compound	space group	measured	functional	result
La$_{2}$Co$_{3}$	No. 164	La2Co3 (Cmce): ordered moment = 0.35 μB (powder, for Co, neutron diffraction)	DFT-PBE	largest atomic moment 1.45 μB; magnetisation 0.31 T; size of the spin polarisation at Fermi level 36 %; lead of parallel spins over the best other order 0.0 meV per magnetic atom
Sr$_{4}$SiI$_{4}$	No. 11	-	r2SCAN+rVV10	volume 48 Å³/atom
MgZr$_{3}$Os$_{2}$	No. 123	-	DFT (r2SCAN)	calculated band gap 0.0 eV
ordered Mg$_{0.5}$Hg$_{0.5}$Te	No. 115	-	hybrid DFT (HSE06)	magnetic moment 0.0 μB/atom